{"formula": "α-dicobalt silicide", "case": "dilute Fe impurity", "xc": "DFT-r2SCAN", "remark": "it replaces Co; with a chemical potential of 0.0 eV for the replaced atom", "heat of solution with respect to the pure elemental solute [eV]": -0.02}
{"formula": "3C-metallic silver", "case": "(1 1 1) slab, outermost layer Ag, subsurface Ag", "xc": "DFT-r2SCAN", "workfunction [eV]": 4.41, "experimental value": "work function 4.53 eV ((111) face, recommended value from a review of measurements)"}
{"formula": "hafnium(IV) silicate", "sg": "I41/amd, no. 141", "case": "V_Hf–P_Si complex", "xc": "DFT-r2SCAN", "remark": "P_Si–v_Hf can rearrange into a lower defect", "(1-/3-) defect level above the top of the valence band [eV]": 0.97}
{"formula": "LaCo2AsN", "sg": "Cmcm, no. 63", "case": "V_N^0 defect, nitrogen-rich environment", "xc": "DFT-r2SCAN", "energy of formation with atoms fixed at their unrelaxed positions [eV]": 2.34, "change in total magnetization [μB]": 0.6}
{"formula": "cadmium oxyorthosilicate", "sg": "P4/nmm, no. 129", "case": "(1 0 0) slab, outermost layer half a layer of Cd, subsurface O, from the bulk band edges", "xc": "DFT-HSE06", "ionization potential [eV]": 6.51}
{"formula": "red copper oxide", "sg": "Pn-3m, no. 224", "case": "Al_i migration, cuprite, q = +1", "xc": "DFT-HSE06", "remark": "The r2SCAN search in the smaller supercell gave a path whose top lies 0.6 eV above this path's highest saddle in that same cell; r2SCAN's barrier changed by +0.35 eV from the smaller supercell to the larger, so it may not be converged in the cell's size; In r2SCAN a form with the displaced host atom further from the guest, or the host further rearranged, lies up to 0.2 eV below the lowest compact form", "3D migration energy barrier Em [eV]": 0.84}
{"formula": "LaNiSb2", "sg": "P4/nmm, no. 129", "case": "(1 0 1) slab, outermost layer Sb, subsurface NiSb", "xc": "DFT-r2SCAN", "surface relaxation Δz of the outer Sb atoms (relative to the slab center, outward positive) [angstrom]": 0.16}
{"formula": "B2 NiGa", "sg": "Pm-3m", "case": "Ga and Ni on each other's sites, charge: 0", "xc": "DFT-r2SCAN", "close anti-site pair energy [eV]": 1.66}
{"formula": "AgNb3O8", "sg": "Ibam", "case": "interstitial Ag, in equilibrium with the phases into which the crystal would decompose", "xc": "r²SCAN with HSE06 band edges", "remark": "further charges may be stable", "formation energy ΔEf with the Fermi level at the center of the bandgap [eV]": 1.78}
{"formula": "Ag3PS4", "sg": "Pmn21", "case": "self-trapped electron", "xc": "DFT-r2SCAN", "remark": "no self-trapped carrier was found", "polaron binding energy [eV]": 0.00}
{"formula": "yttrium(III) fluoride", "sg": "Pnma, no. 62", "case": "O–vacancy pair moving on the F sublattice, orthorhombic, q = 0", "xc": "DFT-r2SCAN", "3D migration energy barrier Em [eV]": 0.49, "peak energy of the highest guest-atom jump [eV]": 0.47}
{"formula": "La2Co2Ga2C", "sg": "C2/m, no. 12", "case": "(1 0 0) slab, outermost layer Ga (out of CoGa), subsurface Co (out of CoGa) and La", "xc": "DFT-r2SCAN", "surface energy σ [J m-2]": 1.63}
{"formula": "B-type scandium sesquioxide", "sg": "C2/m, no. 12", "case": "Sc_i defect", "xc": "DFT-HSE06", "(3+/2+) defect level above the top of the valence band [eV]": 3.98, "(3+/2+) defect level below the bottom of the conduction band [eV]": 1.25, "(2+/1+) defect level above the top of the valence band [eV]": 4.52, "(2+/1+) defect level below the bottom of the conduction band [eV]": 0.71}
{"formula": "Na4Pt3TiO8", "sg": "C2/m, no. 12", "case": "H_i defect, at the allowed chemical potentials that minimize its formation energy", "xc": "r²SCAN with HSE06 band edges", "remark": "further charges may be stable", "formation energy ΔEf with the Fermi level at the center of the bandgap [eV]": 0.84}
{"formula": "SrZnSn(PO4)2", "sg": "P-1", "case": "In on Sn's site, in the growth that favours it most", "xc": "r²SCAN with HSE06 band edges", "defect formation energy of the +1 charge state for EF at the valence band edge [eV]": -1.08, "defect formation energy of the 0 charge state for EF at the valence band edge [eV]": 1.27, "defect formation energy of the -1 charge state for EF at the valence band edge [eV]": 3.06}
{"formula": "MgZnSeS", "sg": "R3m, no. 160", "case": "(11-20) slab, outermost layer MgZnSeS, subsurface MgZnSeS, from the bulk band edges", "xc": "DFT-HSE06", "CBM depth below vacuum [eV]": 3.42}
{"formula": "BeZnSi2P4", "sg": "I-4, no. 82", "case": "V_Si defect, Wyckoff site 2b, x = 0, y = 0, z = 0.5", "xc": "r²SCAN with HSE06 band edges", "remark": "further charges may be stable", "unpaired electron number in the q = +2 state": 0.00, "unpaired electron number in the q = +1 state": 1, "unpaired electron number in the q = 0 state": 0.00, "unpaired electron number in the q = -3 state": 1}
{"formula": "BaCaTe4", "sg": "P4/nbm", "case": "As on Te's site, in the growth that favours it most", "xc": "r²SCAN+rVV10 with HSE06 band edges", "formation energy ΔEf with the Fermi level at the center of the bandgap [eV]": 0.80}
{"formula": "wurtzite gallium mononitride", "sg": "P63mc, no. 186", "case": "Be_Ga defect", "xc": "DFT-HSE06", "total spin moment for q = 0 [μB]": 1, "total spin moment for q = -1 [μB]": 0}
{"formula": "Si3C", "sg": "P-4m2, no. 115", "case": "(0 0 1) slab, outermost layer Si, subsurface Si and C and, on the other side, outermost layer Si, subsurface C", "xc": "DFT-r2SCAN", "γ_avg [J m-2]": 1.81, "mean tensile surface stress τ (in-plane average) [N/m]": 5.6}
{"formula": "MgZnSe (11.1% Mg)", "sg": "F-43m, no. 216", "case": "randomly mixed alloy", "xc": "r²SCAN+rVV10", "E_form [eV atom⁻¹]": -0.89}
{"formula": "C40 tantalum disilicide", "case": "V_Ta^0 defect, tantalum-rich environment", "xc": "DFT-r2SCAN", "E_f [eV]": 3.51}
{"formula": "K4GeSe4", "sg": "P-43n, no. 218", "xc": "r²SCAN+rVV10", "theoretical energy band gap [eV]": 2.62, "experimental value": "K4GeSe4 (cubic): band gap 2.46 eV"}
{"formula": "ZnSn(As0.25P0.75)2", "sg": "I-42d, no. 122", "case": "randomly mixed alloy", "xc": "DFT-HSE06", "gap from the valence-band maximum to the conduction-band edge at zone-boundary k = (0.5, 0.5, 0) [eV]": 1.74}
{"formula": "La(CN2)Cl", "sg": "P21/m, no. 11", "case": "N_i defect", "xc": "DFT-HSE06", "(3+/2+) defect level above the top of the valence band [eV]": 0.43, "(3+/2+) defect level below the bottom of the conduction band [eV]": 4.23, "(0/1-) defect level above the top of the valence band [eV]": 1.99, "(0/1-) defect level below the bottom of the conduction band [eV]": 2.67, "(1-/3-) defect level above the top of the valence band [eV]": 3.05, "(1-/3-) defect level below the bottom of the conduction band [eV]": 1.61}
{"formula": "barium aluminum borate difluoride", "sg": "P-62c, no. 190", "case": "V_B defect, at the allowed chemical potentials that minimize its formation energy", "xc": "r²SCAN with HSE06 band edges", "formation energy ΔEf with the Fermi level at the center of the bandgap [eV]": 3.88}
{"formula": "α-Ta5Si3", "sg": "I4/mcm", "case": "(110) surface, ending in half a plane of Si over 2 Ta", "xc": "DFT-r2SCAN", "direction-averaged surface stress (tensile positive) [N/m]": 3.6}
{"formula": "hP16-tungsten triboride", "sg": "P63/mmc, no. 194", "case": "(0001) slab, outermost layer half a layer of W, subsurface 3 B", "xc": "DFT-r2SCAN", "γ_avg [J m-2]": 4.08, "mean tensile surface stress τ (in-plane average) [N/m]": -0.7}
{"formula": "NH4V(NH3)O(PO4)", "sg": "P21", "case": "(001) surface, ending in H over H, N and H, from the bulk band edges", "xc": "DFT-HSE06", "CBM depth below vacuum [eV]": 0.62}
{"formula": "D022 TaNi3", "case": "V_Ta^0 defect, tantalum-rich environment", "xc": "DFT-r2SCAN", "energy of formation with atoms fixed at their unrelaxed positions [eV]": 3.99, "change in total magnetization [μB]": 0.0}
{"formula": "C6H4CuN5", "sg": "P-1", "case": "(011) surface, ending in half a plane of H over H", "xc": "r²SCAN+rVV10", "cleavage energy [meV Å⁻²]": 15.5, "direction-averaged surface stress (tensile positive) [N/m]": 0.1}
{"formula": "ScGa7N8", "sg": "Cm, no. 8", "xc": "DFT-r2SCAN", "V/N [Å³/atom]": 11.7}